[PET-OMAD-S (machine-learned potential)] Y2VAsO8 (I-4m2): C44 = 51.88 GPa, polycrystalline Poisson's ratio ν (Hill average) = 0.323, vL (polycrystal) = 6.711 km/s, transverse wave speed cT in a polycrystalline solid = 3.431 km/s, θD^el = 484.6 K
[DFT-r2SCAN] wurtzite lanthanum mononitride: lattice parameter a = 4.158 Å, cell parameter along the c axis = 5.834 Å, ρ = 5.815 g/cm^3, mean distance to the closest neighbouring atom = 2.443 Å, smallest separation between any lanthanum atom and another atom = 2.443 Å [lab value: LaN (cubic, Fm-3m): density = 6.73 g/cm³ (298 K)]
[AM05] Be2PN3 (Cmc21), at 10 GPa: average volume per atom = 7.5 Å³ per atom
[MACE-MPA-0 (machine-learned potential)] La₃YO (Pm3̄m, No. 221), at 0.5 GPa (remark: without LO-TO splitting): highest optical phonon frequency at Γ = 266 1/cm
[DFT-PBEsol] Ga₂AlN₃ (I4̄m2, No. 119), at 7.5 GPa: lowest zone-centre optic mode frequency (negative when imaginary) = 175.4 1/cm, average κL at 300 K = 141.9 W/m-K, lattice thermal conductivity perpendicular to the c axis at 300 K = 160.6 W/m-K, mean κ_lat of the monoisotopic crystal at T = 300 K = 157.4 W/m-K
[PET-OMat-S (machine-learned potential)] NiAu (P4/nmm, No. 129) (remark: without LO-TO splitting): highest optical phonon frequency at Γ = 232 1/cm
[r²SCAN+SOC] ordered CuInS₁.₅Te₀.₅ (C2, No. 5): average volume per atom = 23.2 Å³ per atom
[DFT-HSE06] TiIrCu (Cmcm): density of states within about 0.2 eV of the Fermi energy = 0.517 states/eV per atom
[LAK] AuAg (R3̄m, No. 166): density of states within about 0.2 eV of the Fermi energy = 0.277 states/eV per atom, ⟨vF⟩ = 13.93 10⁵ m/s
[r²SCAN+D4] ordered ZnS₀.₂₅Se₀.₅Te₀.₂₅ (P4̄m2, No. 115): heat of formation = -0.79 eV per atom
[rSCAN] Mg2Zn3SSe4 (Cm): calculated band gap Eg = 2.35 eV
[vdW-DF-C09] ordered ZrS₂Br₁.₅Cl₀.₅ (P1, No. 1): heat of formation = -1.58 eV per atom
[DFT-r2SCAN] ordered Cd₀.₈Zn₀.₂Se₀.₄Te₀.₆ (R3m, No. 160): orientationally averaged effective hole mass (harmonic average) = 0.230 m₀
[Stillinger-Weber (force field)] Hg5S2Se3 (Imm2): GH = 20.76 GPa, isotropic Young's modulus in the Voigt–Reuss–Hill (VRH) scheme = 55.62 GPa, polycrystalline Poisson's ratio ν (Hill average) = 0.339, vL (polycrystal) = 3.256 km/s, transverse wave speed cT in a polycrystalline solid = 1.606 km/s, θD^el = 179.2 K
[MACE-MPA-0 (machine-learned potential)] CdRhNiIn (F4̄3m, No. 216): GH = 35.42 GPa, isotropic Young's modulus in the Voigt–Reuss–Hill (VRH) scheme = 97.24 GPa, C11 = 142.4 GPa, C12 = 119.4 GPa, C44 = 71.71 GPa, polycrystalline Poisson's ratio ν (Hill average) = 0.372
[DFT-PBEsol] HfNiCu (I4mm, No. 107): C13 = 119.5 GPa, C33 = 291.4 GPa, C44 = 62.39 GPa, polycrystalline Poisson's ratio ν (Hill average) = 0.329, vL (polycrystal) = 4.616 km/s, transverse wave speed cT in a polycrystalline solid = 2.332 km/s
[WC] calcium disulphide (Immm, No. 71) (remark: doubtful: the gap is so narrow that the bands may be crossed or inverted): calculated band gap Eg = 0.14 eV
[MS-PBEl] Lu₆NbO₁₂ (R3̄, No. 148): heat of formation = -3.25 eV per atom
[MACE-MPA-0 (machine-learned potential)] BaLu2Se3 (P-3m1): heat of formation = -1.75 eV per atom
[SevenNet-l3i5+D3(BJ) (machine-learned potential)] MgCdHg3S5 (R3m): heat of formation = -0.55 eV per atom
[PET-OMAD-S (machine-learned potential)] CaZnSn (P6₃/mmc, No. 194): average volume per atom = 23.8 Å³ per atom [lab value: CaZnSn (P63mc): volume = 23.86 Å³/atom (diffraction)]
[DFT-r2SCAN] NaGaAs (C2/m): average volume per atom = 23.2 Å³ per atom
[TM] Zr3SSe5 (P3m1): calculated band gap Eg = 0.46 eV
[PET-OMat-S (machine-learned potential)] NbWSiC3 (P3m1): average volume per atom = 12.6 Å³ per atom